Simulation summary

## Ni(111) (space group Fm-3m, cubic), 6.1 Å thick film
DFT-PBE results
net magnetic moment: 0.68 μB per atom

## RuCoGeSi(100) (space group P21, monoclinic), 13.9 Å thick film
DFT-PBEsol results
net magnetic moment: 0.07 μB per atom

## H2NiO2 (space group P-3m1), sheet, 2 layers
PW91 results
net magnetic moment: 0.40 μB per atom

## intermetallic FePtNi2 (space group Pmmm, orthorhombic)
DFT (LDA) results
net magnetic moment: 1.04 μB per atom

## tin chromium telluride SnCrTe3, 2D slab
DFT (LDA) results
net magnetic moment: 0.60 μB per atom

## intermetallic MnFeAl2Sn2(001) (space group P-4m2, tetragonal), 12.0 Å thick film
DFT-PBEsol results
net magnetic moment: 0.32 μB per atom

## intermetallic Fe2Co4Ni, (100)-oriented slab, approximately 10 Å thick, indexed in the ordered unit cell, with Ir on the outermost Co sites
DFT-PBEsol results
net magnetic moment: 1.56 μB per atom

## NiGaS2BrCl, 2D slab
DFT (LDA) results
net magnetic moment: 0.00 μB per atom

## intermetallic RuIrCo(100) (space group Imm2, orthorhombic), 6.7 Å thick film
DFT-PBE results
net magnetic moment: 0.54 μB per atom

## intermetallic NiPt (space group R-3m, rhombohedral)
revPBE results
net magnetic moment: 0.54 μB per atom
lab value: Ni0.5Pt0.5 (alloy, Fm-3m): saturation moment per atom = 0.22 μB (average moment per atom)

## intermetallic FeCu(110) (space group P4/mmm, tetragonal), 8.7 Å thick film
DFT-PBE results
net magnetic moment: 1.42 μB per atom

## NiPSe2S, 2D slab
DFT-PBE results
remark: not the ground state
net magnetic moment: 0.37 μB per atom

## NiFe (space group R-3m), (11-20) surface, 8.8 Å film
DFT-PBE results
net magnetic moment: 1.75 μB per atom

## B27 FeB(010), 7.4 Å thick film
DFT-PBE results
net magnetic moment: 0.62 μB per atom

## Mo, (110) film, about 9 Å thick, with Fe for the outermost Mo
DFT-PBE results
net magnetic moment: 1.26 μB per atom

## B2 FeAl(110), 4.0 Å thick film
DFT-PBE results
net magnetic moment: 1.03 μB per atom

## manganese selenide MnSe (space group P63/mmc, hexagonal)
DFT (LDA) results
remark: not the ground state
net magnetic moment: 1.80 μB per atom

## intermetallic Fe2Ni (space group C2/m, monoclinic)
DFT (r2SCAN) results
net magnetic moment: 2.04 μB per atom

## vanadium tantalum sulfide VTaS4 (space group Cmmm, orthorhombic)
DFT-PBE results
net magnetic moment: 0.14 μB per atom

## tungsten vanadium oxide WVO4 (space group Cmmm, orthorhombic), (100) slab, 13.2 Å thick film
DFT-PBEsol results
remark: not the ground state
net magnetic moment: 0.24 μB per atom

## L12 FeNi3(111), 4.0 Å thick film
DFT-PBEsol results
net magnetic moment: 1.17 μB per atom

## tungsten manganese boride WMn2B4 (space group Immm, orthorhombic)
DFT (r2SCAN) results
net magnetic moment: 0.59 μB per atom

## sodium chromium fluoride NaCrF4 (space group P2/m, monoclinic)
DFT (r2SCAN) results
net magnetic moment: 0.50 μB per atom

## manganese cobalt boride MnCoB (space group Fmmm, orthorhombic)
DFT (r2SCAN) results
net magnetic moment: 0.98 μB per atom

## NiAs-type CrTe(10-10), 7.2 Å thick film
DFT-PBE results
net magnetic moment: 1.99 μB per atom

## Pd, (10-10)-oriented slab, thickness ~9 Å, Ni replacing the outermost Pd atoms
WC results
net magnetic moment: 0.52 μB per atom

## molybdenum cobalt silicide MoCoSi, (110)-oriented slab, approximately 8 Å thick, indexed in the ordered unit cell, with Pt on the outermost Co sites
DFT-PBE results
net magnetic moment: 0.15 μB per atom

## CsCl-type CoFe(110), 7.9 Å thick film
DFT-PBEsol results
net magnetic moment: 2.22 μB per atom

## VSnS4 (space group P2/m)
PBE+D3(BJ) results
net magnetic moment: 0.12 μB per atom

## Mn2FeSn (space group Ama2)
DFT-PBE results
net magnetic moment: 1.37 μB per atom
lab value: Mn2FeSn (alloy, P63/mmc): saturation moment per atom = 1.045 μB (5 K, neutron powder diffraction)

## intermetallic CoCu(10-10) (space group P-3m1, trigonal), 6.5 Å thick film
DFT-PBE results
net magnetic moment: 0.86 μB per atom

## γ′-Ni3Ga(111), 4.1 Å thick film
DFT-PBE results
net magnetic moment: 0.30 μB per atom